At the DFT-PBE level, LaIrSi3 (No. 107) shows a formation energy of -0.8 eV/atom. At the PET-OMat-S (machine-learned potential) level, Ti2VCN2 (No. 139) shows a lowest optical phonon at the zone centre (negative if imaginary) of 215.3 cm⁻¹. At the DFT-PBEsol level, Ir (under biaxial strain of +3% in the (001) plane, other dimensions fixed) shows a resistivity times mean free path, ρλ (in the basal plane) of 3.718 10⁻¹⁶ Ω m², a resistivity times mean free path, ρλ (along c) of 3.982 10⁻¹⁶ Ω m², an energy relative to the unstrained cell of 65.21 meV/atom and a mean in-plane stress, positive in tension of 22.75 GPa. According to DFT-PBEsol, AlB2-type ScB2 ((10-10) plane strained biaxially by +1.6%) has a lattice constant c of 3.539 Å, a density of 3.646 g/cm³, a mean distance to the nearest neighbour of 2.040 Å, a shortest distance from B to its first shell of neighbours of 1.798 Å, a longest distance from B to its first shell of neighbours of 1.826 Å and a strain normal to the (10-10) plane of -0.367 %. Measurements on unstrained ScB2 (AlB2 type, P6/mmm) find a = 3.146, c = 3.517 Å and a density of 3.67 g/cm³ (298 K). At the PW91 level, CoCuIn2 (No. 225) shows a calculated band gap of 0.0 eV. According to PET-OMAD-S (machine-learned potential), Hf2Au (No. 139) has a bulk modulus of 131 GPa. At the GW (G₀W₀@PBEsol) level, wurtzite BeS (P63mc) shows a calculated band gap of 5.0 eV. Experiment gives BeS (F-43m) a band gap of 5.5 eV. According to r2SCANh, GaAs ((111) plane strained biaxially by -1.5%) has a calculated band gap of 1.6 eV. Experiment gives unstrained GaAs (F-43m) a band gap of 1.42 eV (300 K, bulk). According to DFT-PBEsol, ZnCdSe2 (No. 8) has a calculated band gap of 0.8 eV. In experiments on ZnCdSe2 (alloy, F-43m), the band gap is 2.1 eV (experimental value quoted from Adachi's 2009 compilation). At the DFT-PBEsol level, HfTi2B6 (No. 166) shows a density of 7.041 g/cm³, a mean distance to the nearest neighbour of 1.973 Å, a lattice constant a of 5.297 Å, a lattice constant c of 9.875 Å, a mean distance from Ti to its 12 nearest neighbours of 2.411 Å and a mean distance from Hf to its 12 nearest neighbours of 2.418 Å. At the DFT (LDA) level, CuRhO2 (No. 166) (lattice fixed to that of NaRhO2) shows a calculated smallest direct gap of 0.212 eV. At the LAK level, Mg4Ag3AuSb4 (No. 215) (remark: doubtful: it includes the strain energy of another functional's geometry) shows an energy of mixing from MgAgSb and MgAuSb in the F-43m structure of 1.644 meV/atom. According to DFT-PBEsol, Mo3Al (No. 221) (lattice fixed to that of Mo3Ni) has a mean distance to the nearest neighbour of 2.707 Å and a mean distance from the Al site to its 12 nearest neighbours of 2.707 Å. At the PET-MAD-S 1.6 (machine-learned potential) level, NbCu (No. 141) shows a volume of 15 Å³/atom. According to r2SCAN+SOC, fluorite-type LuH2 has a density of states within about 0.2 eV of the Fermi level of 0.179 states/eV per atom, a mean Fermi velocity of 7.722 10⁵ m/s, a Drude plasma energy (mean over directions) of 5.312 eV and a resistivity times mean free path, ρλ (mean over directions) of 13.73 10⁻¹⁶ Ω m². According to DFT-PBEsol, TaWMoN3 (P3m1) has a bulk modulus of 377 GPa. According to WC, Cd2SSe (P-4m2) (-2.4% biaxial strain in the (001) plane) has a mean electron effective mass of 0.07 m_e. At the r2SCAN+D3(BJ) level, NaGe2 (No. 164) shows a calculated band gap of 0.0 eV. According to GW (G₀W₀@PBE), β-SiC (uniaxial [110] strain of +2.4%) has a calculated band gap of 2.0 eV. In experiments on unstrained SiC (cubic, F-43m), the band gap is 2.39 eV (300 K). At the DFT-PBEsol level, B2 IrAl (No. 221) (external pressure of 8 GPa) (remark: doubtful) shows a density of states within about 0.2 eV of the Fermi level of 0.213 states/eV per atom. According to DFT-PBEsol, PbGeSeTe (No. 160) has a volume of 27 Å³/atom. According to DFT-PBE, hcp Y (P63/mmc) has a volume of 33 Å³/atom. In the lab, it shows a volume of 33.79 Å³/atom (diffraction). At the PW91 level, CsCl-type RuSi (Pm-3m) shows a formation energy of -0.6 eV/atom. In the lab, RuSi (phase not stated) shows a formation enthalpy of -67 kJ/mol (298 K). According to MS2, MgZn2O3 (No. 139) (uniaxial [001] strain of -1.5%) has a mean electron effective mass of 0.23 m_e.